Calculated properties

| Crystal | Symmetry | Case | Theory | Remark | Cell volume per atom [Å³/atom] | experiment |
|---|---|---|---|---|---|---|
| orthorhombic ScPdZn | Cmcm | - | GGA-PBEsol | - | 16.7 | - |
| tetragonal YInN2 | P4/mmm | - | r²SCAN | - | 13.8 | - |
| rhombohedral ordered Ge0.75Si0.25 | R-3m | +2% equibiaxial strain in (0001) | GFN1-xTB (tight binding) | - | 24.3 | - |
| ReSSe | P63mc | - | PBE+D3(BJ) | - | 17.9 | - |
| tetragonal SrAl2TiO6 | P4/mmm | - | MACE-MPA-0 (machine-learned potential) | - | 10.1 | - |
| FePb2TaO6 | Fm-3m | -2% biaxial strain in the (111) plane | GGA-PBEsol | - | 12.4 | - |
| rhombohedral PdCoOS | R3m | -1% equibiaxial strain in (11-20) | GGA-PBE | - | 13.2 | - |
| BiFeO3 | P4mm | - | GGA-PBEsol | not the ground state | 13.1 | BiFeO3 (R3c): volume = 12.48 Å³/atom (diffraction) |
| orthorhombic Ti2MnGaSi3 | Cmcm | - | GGA-PBE | - | 14.4 | - |
| rhombohedral NbSTe | R3m | - | optB88-vdW | - | 23.9 | - |
| hexagonal ordered Na0.5Li0.5Te | P63/mmc | - | LDA | - | 26.4 | - |
| Nb2VN3 | Immm | - | PET-OMat-S (machine-learned potential) | - | 10.4 | - |